DFT results

Compound, Space group, Case, expt., Theory, Result
Na5AuBi2, I4/mcm, -, -, r²SCAN+rVV10, volume 27.2 Å³ per atom
rhombohedral barium manganese rhenium oxide Ba2MnReO6, "R-3m, no. 166", -, Ba2MnReO6 (Fm-3m): saturation moment per atom 0.391 μB, PBE+U, net magnetic moment 0.40 μB per atom
cubic S2Si, "Pa-3, no. 205", -, -, DFT-HSE06, calculated band gap 0.00 eV
cubic holmium tungsten nitride Ho3WN4, "Fm-3m, no. 225", non-spin-polarized, -, DFT-r2SCAN, volume 13.0 Å³ per atom
rhombohedral H4Si6CO12, "R-3m, no. 166", -, -, DFT-r2SCAN, calculated least direct gap 6.52 eV
rhombohedral zirconium chloride ZrCl, "R-3m, no. 166", -, volume 22.37 Å³/atom (diffraction), r²SCAN+D4, volume 23.0 Å³ per atom
orthorhombic AsO4P, "Pnma, no. 62", -, -, an optimally tuned hybrid with spin-orbit coupling, calculated band gap 7.89 eV
Al3BC2, P-3m1, -, -, DFT-HSE06, calculated band gap 0.93 eV
Sr2MgReO6, I4/m, -, -, DFT-PBE, net magnetic moment 0.10 μB per atom
wolframite-type InNbO4, -, -, -, r²SCAN+rVV10, density 6.27 g/cm³; energy above competing phases -58 meV/atom; cohesive energy 6.03 eV/atom
orthorhombic scandium nickel germanide Sc2Ni2Ge, "Immm, no. 71", -, -, DFT-r2SCAN, formation energy -0.66 eV per atom
orthorhombic H4O4Pb, "Fdd2, no. 43", compare: mixture, -, PBEsol against the same mixture, energy in PBEsol above the mixture of its competing phases 45 meV per atom
triclinic potassium lithium lead oxide K2Li2PbO4, "P-1, no. 2", -, -, DFT-r2SCAN, calculated band gap 2.04 eV
triclinic molybdenum chloride MoCl4, "P-1, no. 2", -, MoCl4 (phase not stated): density 3.192 g/cm³, r²SCAN+U+rVV10, density 3.21 g/cm³; energy above competing phases 35 meV/atom
rhombohedral scandium sulfide Sc2S3, "R3, no. 146", non-spin-polarized, "Sc2S3 (Fddd): cohesive energy 5.71 eV per atom (heats of formation); Sc2S3 (orthorhombic, Fddd): density 2.91 g/cm³ (298 K)", DFT-r2SCAN, density 2.86 g/cm³; cohesive energy 5.51 eV/atom
tetragonal barium ruthenium palladium antimonide BaRuPdSb2, "P4/nmm, no. 129", -, -, DFT-r2SCAN, density 7.94 g/cm³; cohesive energy 4.17 eV/atom; states at Fermi level 0.505 per eV per atom
tetragonal BCo5Si2, "I4/mcm, no. 140", -, -, DFT-PBE, volume 10.1 Å³ per atom
La2Bi2Ti3O12, Imm2, -, -, DFT-r2SCAN, formation energy -2.99 eV per atom
L12 AuCu3, -, -, "AuCu3 (fcc, Fm-3m): Young's modulus 114.74 GPa (polycrystal)", DFT-PBE, shear modulus 46 GPa; Young's modulus 124 GPa
NaFe2F6, Cm, -, -, r²SCAN+rVV10, volume 12.7 Å³ per atom
CoF3, C2/c, transition: Néel, -, r²SCAN+U fit to orders, Curie-Weiss temperature by the fit to orders -565 K; magnon bandwidth by the fit to orders 68 meV; magnon speed by the fit to orders 22.9 km/s
tetragonal hafnium iron telluride Hf5FeTe2, "I4/mcm, no. 140", non-spin-polarized, -, r²SCAN+rVV10, volume 20.2 Å³ per atom
LiSrAs, P-62m, -, -, DFT-HSE06, calculated least direct gap 1.93 eV
monoclinic BiCdIO2, "P2_1/m, no. 11", -, "BiCdIO2 (alloy, I4/mmm): band gap 2.52 eV (nanostructure, optical absorption edge)", r²SCAN+rVV10, calculated least direct gap 2.86 eV
tetragonal YHf2Os3 intermetallic, "P4/mmm, no. 123", -, -, DFT-r2SCAN, volume 17.9 Å³ per atom
hexagonal cesium scandium iodide CsScI3, "P6_3/mmc, no. 194", -, -, r²SCAN+rVV10, net magnetic moment 0.00 μB per atom
hexagonal GdCd3 intermetallic, "P6_3/mmc, no. 194", -, -, DFT-r2SCAN, largest atomic moment 7.26 μB; magnetisation 0.00 T; size of the spin polarisation at Fermi level 0.0 %; lead of parallel spins over the best other order -24 meV per magnetic atom
Ti2NiCu, P21/m, -, Ti2NiCu (amorphous): Young's modulus 93 GPa, DFT-PBE, shear modulus 29 GPa; Young's modulus 81 GPa
cubic GeNa4O4, "P-43m, no. 215", -, -, DFT-PBEsol, density 3.20 g/cm³
tetragonal CCr2Si2U, "P4/mmm, no. 123", -, -, DFT-r2SCAN, formation energy -0.36 eV per atom
LaPdAs, P63/mmc, -, -, DFT-r2SCAN, formation energy -1.40 eV per atom
LiBe2AlS4, Pc, -, -, DFT-PBE, calculated least direct gap 3.75 eV